First-principles data

| compound | symmetry | method | theoretical density [g/cc] | ⟨dNN⟩ [Å] | unit-cell edge length a [Å] | average Sr-site bond length (24 nearest neighbors) [Å] | experiment |
|---|---|---|---|---|---|---|---|
| SrB6 | Pm-3m | r²SCAN | 3.439 | 1.902 | 4.191 | 3.084 | density 3.39 g/cm³, a = 4.198 Å |